Calculated properties

Measurements on unstrained MgTiO3 (geikielite, R-3) find a band gap of 3.7 eV. LDA predicts that lithium niobate-type magnesium metatitanate (+2% biaxial strain parallel to (10-10)) has a computed lowest direct band-gap energy E_dir of 3.508 eV.
When LaFS0.25Se0.75 (alloy, P4/nmm) is measured, the band gap is 2.28 eV (diffuse reflectance). HSE06 predicts that La4Se3SF4 (#42) has a computed band gap of 2.26 eV.
PBEsol predicts that Cd2MgSe3 (#164) (fixed MgCd2S3 cell) (remark: doubtful: the gap is so narrow that the bands may be crossed or inverted) has a computed lowest direct band-gap energy E_dir of 0.902 eV.
r2SCAN predicts that Mo2Si (#140) (+3.6% shear deformation between [100] and [001]) has a computed band gap of 0.00 eV.
HISS gives Sn3Ga3Au2CuZr3 (#2) (-2% biaxial strain parallel to (010)) an atomic volume of 18.3 A^3/atom.
LDA gives RuTiWV (#216) a bulk modulus B of 260 GPa.
r2SCAN+D3(BJ)-ATM predicts that Mg2InBi (P4/mmm) has an electronic DOS in a window of about ±0.4 eV centered on the Fermi energy of 0.331 states/eV per atom.
r2SCAN predicts that Tl3TeCl (C2/m) (remark: doubtful) has a direction-averaged optical dielectric constant of 9.601 and a direction-averaged n(0) of 3.099.